Formula, Symmetry, Functional, Remark, Formation energy [eV per atom], expt.
Cr3B4, "Immm, #71", "PET-OMATPES (a learned potential that was trained on r²SCAN), at its own relaxed structure and not DFT's", -, -0.5, "formation enthalpy -281.2 kJ/mol (orthorhombic, 298 K)"
α-GeSe, Pnma, "BEEF-vdW, with its ensemble's spread", -, -0.3, "formation enthalpy -50.3 kJ/mol (298.15 K, fluorine combustion calorimetry)"
sylvanite (AuAgTe4), -, AM05, -, -0.1, -
Pb2NbO8Se2Cl, "P21, #4", optB86b-vdW, -, -1.6, -
InNbO4, P2/c, GGA-PBEsol, -, -2.3, -
gallium tribromide, "P21/c, #14", rev-vdW-DF2, -, -0.8, GaBr3 (phase not stated): formation enthalpy -1 eV/atom (298 K)
β-HfB2O5, -, "HSE06, corrected for spin-orbit coupling", -, -2.9, -
α-lithium oxide, -, HSEsol, -, -1.9, "formation enthalpy -142.6 kcal/mol (anti-fluorite, 298 K)"
palladium thiophosphate, "P-3m1, #164", RPBE, it relaxed far from the starting structure, -0.3, -
stannite-type CZTSe, -, MS2, -, -0.3, Cu2ZnSnSe4 (I-4): formation enthalpy -392 kJ/mol (calorimetry of direct synthesis from the elements)
monoclinic hafnium oxide, "P21/c, #14", GGA-PBE, -, -3.5, "formation enthalpy -1144.7 kJ/mol (monoclinic, 298 K)"
half-Heusler SnPtHf, -, RPBE, -, -0.9, -